CaYPt2Ga [Imm2] | MACE-MPA-0 (machine-learned potential) | volume per atom 21 Å3/atom
Ni2AgIn4 [R-3m] | PBEsol | C33 126.6 GPa | C44 39.96 GPa | Voigt-Reuss-Hill Poisson ratio ν_VRH 0.353 | longitudinal acoustic velocity (polycrystalline average) 3.847 km/s | isotropic aggregate VS 1.831 km/s | θD from the mean sound velocity 228.0 K
Ti3RhCo4Ir4 [P2/m] | r²SCAN+rVV10 | total magnetic moment per atom 0.6 Bohr magnetons per atom
HfTiLiCuSn4 [Pmm2] | PBEsol | heat of formation -0.3 eV/atom
Pd5Cu [Cmmm], +1.5% biaxial strain in the (001) plane | r2SCAN | electronic density of states near the Fermi level (within about 0.2 eV) 1.258 states/eV per atom | energy difference ΔE with respect to the unstrained lattice 2.588 meV atom⁻¹ | mean biaxial stress (tension positive) 1.935 GPa
CaZrP2O8 [C2/m] | r2SCAN | heat of formation -3.1 eV/atom
HoCo3Cu2 [P6/mmm] | PBEsol | length of lattice vector a 4.827 angstrom | unit-cell edge length c 3.987 angstrom | volumetric mass density 9.677 g/cm3 | nearest-neighbor distance averaged over all atoms 2.482 angstrom
C14H16Cl2N2O6 [P-1], at 0.5 GPa | HSE06+D3 | volume per atom 9 Å3/atom; vs expt.: C14H16Cl2N2O6 (P-1) at ambient pressure: volume = 9.91 Å³/atom (180 K, diffraction)
La2C2N4O [C2/c] | r2SCAN | calculated bandgap 3.7 eV
C10H12N2O8S2 [P-1] | HSE06+D3 | length of lattice vector a 6.743 angstrom | b-axis lattice constant 7.041 angstrom | unit-cell edge length c 7.955 angstrom | volumetric mass density 1.668 g/cm3 | nearest-neighbor distance averaged over all atoms 1.179 angstrom | shortest bond length from H to its first coordination sphere 1.037 angstrom
B2 VRu [Pm-3m], at 4 GPa | BLYP | electronic density of states near the Fermi level (within about 0.2 eV) 1.899 states/eV per atom | average Fermi velocity 2.784 10⁵ m/s
C6F4Br2 [P2_1/c] | r²SCAN+D3(BJ) | effective mass of electrons 0.68 m₀
ZrSnSe4, sheet, -0.5% biaxial strain in its plane | r2SCAN | nearest-neighbor distance averaged over all atoms 2.692 angstrom | thickness t measured between outermost atomic centres 3.171 angstrom | shortest bond length from Zr to its first coordination sphere 2.690 angstrom | distance from zirconium to the furthest atom in its first coordination sphere 2.742 angstrom
Hf4TiMo [Amm2] | PET-OMat-S (machine-learned potential) | wavenumber of the lowest-lying optical phonon at the Brillouin zone centre (negative if imaginary) 51.97 cm^-1
Mo4Al [I4/m] | RPA@r²SCAN | heat of formation -0.1 eV/atom
MgHfZnCd [Cm] | r2SCAN | calculated bandgap 0.0 eV
MnPt4Li3 [Pmmm] | LDA | electronic density of states near the Fermi level (within about 0.2 eV) 0.517 states/eV per atom | spin polarization near EF 12.78 % | largest single-site spin moment (m_max) 3.535 μB
B2 LiBr | PBEsol0 | calculated bandgap 4.7 eV; vs expt.: LiBr (Fm-3m): band gap = 7.6 eV
Ba2Bi2O5 [P2_1/c], at 4.5 GPa | r²SCANh | calculated bandgap 2.7 eV
Sc3BiN [Pm-3m] | HSE06 | Voigt-Reuss-Hill Poisson ratio ν_VRH 0.288 | longitudinal acoustic velocity (polycrystalline average) 5.220 km/s | isotropic aggregate VS 2.850 km/s | θD from the mean sound velocity 361.3 K
Ba2SnTe3 [C2/c], -0.75% biaxial strain in the (001) plane | r2SCAN | energy difference ΔE with respect to the unstrained lattice 0.970 meV atom⁻¹ | mean biaxial stress (tension positive) -0.458 GPa
Fe3Sn [Pm-3n] | v2-sregTM | total magnetic moment per atom 1.9 Bohr magnetons per atom; vs expt.: Fe3Sn (P63/mmc): net moment = 1.7 μB/atom (at 2 K, by SQUID magnetometry, on a single crystal)
HgCu3S3Te [P3m1] | LDA | calculated bandgap 0.0 eV
BaCu2TiS4 [I222], at 1.5 GPa | N12 | calculated smallest direct gap 0.624 eV